First-principles data

Task: estimate the r²SCAN result for ruthenium monoarsenide (space group Pnma).
Answer: calculated band gap E_g 0.00 eV

Task: estimate the HSE06 result for GeSb12O20 (space group I23).
Answer: calculated E_g^dir 3.76 eV

Task: estimate the r²SCAN result for a dilute V solute in CoRu (space group Pmma).
Answer: vanadium heat of solution -1.06 eV, heat of solution of vanadium at its solubility limit -0.29 eV and relaxation volume of the V solute 2.1 Å³

Q: What does an optimally tuned hybrid (PBE-based) give for wurtzite zinc telluride?
A: The tuned short-range Fock exchange fraction α is 32.5 % and the Wannier function spread (tuning orbital) is 3.64 Å².

Q: What does HSE06 give for Ag2CdSiTeSe3 (space group P1)?
A: The V/N is 27.4 A^3/atom.

In experiments on ScNbO4 (monoclinic wolframite-type, P2/c), the band gap is 4.8 eV (powder, UV-vis diffuse reflectance).
Task: estimate the HSE06 result for ScNbO4 (space group C2/m).
Answer: calculated band gap E_g 4.90 eV

Q: What does RPBE give for the (0001) surface of SrCu (space group P63/mmc)?
A: The DFT (RPBE) adsorption energy for H* is -0.41 eV.

Q: What does r²SCAN give for TbCoGa4Ge (space group P4/mmm)?
A: The bulk modulus is 96 GPa.

Q: What does HSE06 give for Sc11GaAl12N24 (space group Pm)?
A: The calculated band gap E_g is 4.41 eV.

Q: What does r2SCAN+rVV10 give for CaGe2Cl6 (space group P21/c)?
A: The bulk modulus is 14 GPa.

Task: estimate the GW (G₀W₀@r2SCAN) result for dicesium tetramolybdate (space group P-1) (start: r²SCAN).
Answer: calculated band gap E_g 5.40 eV

Task: estimate the HSE06 result for BaAlBO4 (space group Cm).
Answer: calculated E_g^dir 6.10 eV and bandgap calculated with spin–orbit coupling (SOC) 6.06 eV